Calculated properties

beta-FeB (Pnma) (+2% biaxial strain in the (001) plane, other dimensions held) was studied in revPBE, where its density of states within about 0.2 eV of the Fermi energy equals 0.838 states/eV per atom, its degree of spin polarisation around EF equals -50.29 % and its largest local spin magnetic moment μ_spin equals 1.372 μB. In experiments on unstrained FeB (Pnma), the ordered moment is 1.1 μB (for Fe, 4 K, magnetisation). Within AM05, orthorhombic CdMnZnS₃ (Imm2, No. 44) (remark: not the ground state) is found to have a net spin moment of 0.8 μ_B/atom. Within WC, tetragonal NaLaZr₂O₆ (P4/mmm, No. 123) (at 8 gigapascals) is found to have a calculated band gap of 3.1 eV. Within SevenNet-l3i5+D3(BJ) (machine-learned potential), an isolated sheet of ZrNBr (both in-plane lattice constants changed by +1%) (remark: without LO-TO splitting) is found to have a highest-frequency Γ mode without LO–TO splitting of 600 cm^-1.